Calculated properties

MgCs₂C₂O₆ (R-3m, #166); r²SCAN; lowest zone-center optical phonon frequency (negative if imaginary) 54.59 cm^-1
β-lead(IV) oxide, +1.5% biaxial strain parallel to (110); B3LYP; average volume per atom 14.8 Å³/atom [experimental value: unstrained PbO2 (P42/mnm): volume 13.88 Å³/atom (diffraction)]
In₂Ag₂Se₃S (Pm, #6), +2% axial strain in the [010] direction; PET-OMat-S (machine-learned potential) (remark: without LO-TO splitting); ω_max(Γ) 315 cm^-1
ZnFeBaF₆ (P312, #149); HSE06; average volume per atom 16.0 Å³/atom
CrB-type YSi (Cmcm); r²SCAN; average volume per atom 21.7 Å³/atom
Sc₂CuAgS₄ (I-42m, #121); PBEsol; direction-averaged hole mass mh (harmonic mean) 1.161 mₑ; Voigt–Reuss–Hill shear modulus 10.04 GPa; E_Hill 28.79 GPa; c11 87.97 GPa; c12 77.02 GPa
silicon-III, under uniaxial strain of +3% in the [001] direction, other dimensions fixed; SG4 (remark: doubtful: differences from other cells or methods may come from unequal k-meshes, smearings or other settings); lowest zone-center optical phonon frequency (negative if imaginary) 144.0 cm^-1
Au₉Nb₂Ti (P-3m1, #164); PBEsol (remark: doubtful: two programs disagree under PBEsol); total magnetic moment per atom 0.51 μB/atom